[r²SCAN] Hg2Zn2Se3Te in Cm: formation energy = -0.48 eV/atom
[GFN1-xTB (tight binding)] tetragonal gallium aluminum nitride (Ga4AlN5) in I-4m2: volume = 12.8 Å^3/atom
[B1WC] cubic potassium sodium tantalum oxide (KNaTa2O6) in Fm-3m, -4.5% biaxial strain in the (001) plane: calculated min. direct gap = 3.615 eV
[r²SCAN] rhombohedral sodium molybdenum chloride (NaMoCl6) in R-3, +3% uniaxial strain along [0001], other dimensions held: density of states N(E) averaged over approximately EF ± 0.2 eV = 0.603 states/eV per atom, spin polarisation near the Fermi level = 100 %, highest spin moment of any atom = 0.836 μB, strain energy Es = 1.670 meV/atom, stress along the uniaxial loading direction (positive for tension) = 0.658 GPa
[PBEsol] monoclinic CdZn3Be2Se2Te4 in C2, +2% uniaxial strain along [100] (remark: without LO-TO splitting): highest Γ-point phonon frequency = 462 cm⁻¹
[N12] SrCa3Ag6Ge2 in R3m (remark: doubtful: it relaxed to a cell whose proportions differ from the given one's by over 8%): formation energy = -0.23 eV/atom
[r²SCAN] monoclinic Ag2La2Mg2Si3Ge in C2: crystal density = 5.614 g/cm3, average nearest-neighbor distance = 2.670 Å, unit-cell edge length a = 6.108 Å, b-axis lattice constant = 11.09 Å, c-axis length = 6.106 Å, angle β between the conventional lattice vectors a and c = 90.30 deg
[SevenNet-0 (machine-learned potential)] triclinic calcium aluminum gallium oxide (CaAl2Ga2O7) in P-1: K0 = 105 GPa
[HSE06] trigonal zirconium manganese oxide (ZrMn2O6) in P-31m, at 2.5 GPa (remark: not the ground state; without LO-TO splitting): highest Γ-point phonon frequency = 792 cm⁻¹
[SevenNet-l3i5 (machine-learned potential)] La2Pt3Si in Pmm2: volume = 22.6 Å^3/atom
[PBEsol] MgHfGa2 in P4/mmm: Debye temperature ΘD from the average sound velocity = 348.3 K
[r2SCAN+D3(BJ)-ATM] orthorhombic V5Al intermetallic in Cmmm: formation energy = -0.13 eV/atom
[DD-RSH-CAM] trigonal strontium calcium selenide (Sr2CaSe3) in P-3m1, on the lattice of Sr2CaS3: calculated min. direct gap = 3.991 eV
[PET-OMAD-S (machine-learned potential)] orthorhombic hafnium zirconium nitride (HfZr3N4) in Pmmm (remark: without LO-TO splitting): highest Γ-point phonon frequency = 545 cm⁻¹
[rVV10] trigonal V2ZrS3Se3 in P3m1: net magnetization = 0.23 Bohr magnetons per atom
[PET-MAD-S 1.6 (machine-learned potential)] orthorhombic InB4As5 in Imm2: K0 = 110 GPa
[ωB97X] Rb2AuI in Fm-3m, on the lattice of Cs2AuI: calculated min. direct gap = 7.075 eV
[M08-SO] Cd5Se3Te2 in Imm2, on the lattice of Hg5Se3Te2: calculated band gap = 2.48 eV [lab value: CdSe0.6Te0.4 (hexagonal, P63mc): band gap 1.55 eV (film, optical absorption)]
[PBEsol] IrRh5Ni3 in P31m: lowest q = 0 optical phonon frequency ν_opt (minus sign if imaginary) = 112.0 cm⁻¹
[r2SCAN+SOC] tetragonal Pd2SrSiP in I4mm: formation energy = -0.87 eV/atom
[HSE06+D3(BJ)] Zr3S3Se2Te in P3m1, -2.4% biaxial strain in the (0001) plane: calculated band gap = 0.00 eV
[HSE06] MgGaAlO4 in Imma: volume = 9.9 Å^3/atom
[PBEsol+DMFT] hexagonal TaZnNi intermetallic in P6_3/mmc: long-time d-shell moment in the paramagnet (maximum over sites) = 0.038 μB, largest instantaneous d-shell magnetic moment = 1.052 μB, m*/m_band = 1.100
[PET-MAD-S 1.6 (machine-learned potential)] orthorhombic Ga3InPSbAs2 in Pmm2: polycrystalline longitudinal elastic wave velocity vl = 4.522 km s⁻¹, polycrystalline transverse sound velocity = 2.599 km s⁻¹, Debye temperature ΘD from the average sound velocity = 294.2 K
[rSCAN] tetragonal silver indium antimonide (AgInSb) in P4/nmm: density of states N(E) averaged over approximately EF ± 0.2 eV = 0.420 states/eV per atom
[vdW-DF] cubic titanium rhodium phosphide (TiRhP) in F-43m: C44 = 67.82 GPa, Voigt-Reuss-Hill Poisson ratio ν_VRH = 0.343, polycrystalline longitudinal elastic wave velocity vl = 5.904 km s⁻¹, polycrystalline transverse sound velocity = 2.889 km s⁻¹, Debye temperature ΘD from the average sound velocity = 378.7 K
[GW (G₀W₀@HSE06)] rhombohedral scandium oxide (Sc2O3) in R-3: calculated min. direct gap = 7.011 eV [lab value: Sc2O3 (cubic, Ia-3): band gap 6.0 eV]
[AM05+U] tetragonal ZnHgC4N4S4 in I-4: calculated band gap = 2.55 eV
[r²SCAN] triclinic ZnAg2GeTe2Se2 in P1: formation energy = -0.30 eV/atom
[PBEsol+D3(BJ)] CsRb3I8 in Cm: calculated min. direct gap = 1.278 eV
[SCAN+rVV10] tetragonal nickel germanide (NiGe) in P4/nmm: density of states N(E) averaged over approximately EF ± 0.2 eV = 0.296 states/eV per atom, average band velocity magnitude at EF = 6.239 10⁵ m/s
[HSE06+D3(BJ)] orthorhombic SiGe3S4Se4 in Imm2: formation energy = -0.45 eV/atom